First-principles data

Calculations on Pt2ZrSi (space group Cmcm) with DFT-r2SCAN yield a formation energy of -1.14 eV per atom. With r2SCAN+rVV10, we obtain for orthorhombic CsC$_2$N$_3$ (caesium dicyanamide) (space group Imm2) a volume of 22.5 Å³ per atom. Calculations on alpha-pearl ash with an optimally tuned hybrid (PBE-based) yield a calculated excess of the least direct gap over the band gap, by the optimally tuned hybrid of 0.00 eV, a tuned share of exact exchange at short range of 45.3 % and a spread of the Wannier function that it's tuned on of 2.54 Å². Calculations on NaV2F6 (space group P312) with PBE+U (remark: the magnetic order is undecided) yield a largest atomic moment of 2.26 μB, a magnetisation of 0.46 T and a lead of parallel spins over the best other order of 0.0 meV per magnetic atom. With r2SCAN with independent particles and HSE06's gap, we obtain for monoclinic Hg$_2$Ag$_5$Cl$_9$ (space group C2/m) (gap: HSE06, wavelength: 589, thickness: 500) an electronic permittivity by independent particles of 3.96. With derived from G0W0 from HSE06, we obtain for CsKZnTe2 (space group I4mm) (start: HSE06) a widening of HSE06's gap by G0W0 of 1.17 eV. Calculations on PdTl4Pb3 (space group I4/m) with DFT-r2SCAN yield a formation energy of -0.05 eV per atom. Calculations on cubic TlSbO$_3$ (space group I4$_1$32) with DFT-HSE06 yield a calculated band gap of 3.05 eV. Calculations on trigonal Bi$_2$SrO$_6$ (space group P$\bar{3}$1m) with DFT-HSE06 yield a calculated least direct gap of 2.95 eV. With DFT-r2SCAN, we obtain for V2P (space group Pnma) a formation energy of -0.87 eV per atom. With PBEsol+U+V (U and V by linear response), we obtain for monoclinic V$_3$MgO$_4$ (space group C2/m) (element: V) a largest moment of an atom by PBEsol+U+V of 2.25 μB. Calculations on monoclinic V$_6$O$_{13}$ (hexavanadium tridecaoxide) (space group C2/m) with the learned potential PET-OMATPES, at its own relaxed structure and not DFT's yield a volume in a learned potential, at its own relaxed structure of 11.39 Å³ per atom, a formation energy in a learned potential, at its own relaxed structures of -2.460 eV per atom and an energy above rivals in a learned potential, at its own relaxed structures of 71 meV per atom. Experiment gives it a volume of 11.49 Å³/atom (diffraction) and a formation enthalpy of -4420 kJ/mol (298 K). Calculations on CaSO4 (space group P6222) with DFT-PBE yield a volume of 15.3 Å³ per atom. When it is measured, the volume is 14.73 Å³/atom (diffraction). Calculations on orthorhombic dicalcium germanide with r2SCAN+rVV10 yield a net magnetic moment of 0.00 μB per atom. With r2SCAN+rVV10, we obtain for wurtzite-derived zinc silicon nitride a shear modulus of 126 GPa and a Young's modulus of 318 GPa. With r2SCAN+rVV10, we obtain for rhombohedral TlCs$_2$SbCl$_6$ (space group R$\bar{3}$) a net magnetic moment of 0.00 μB per atom.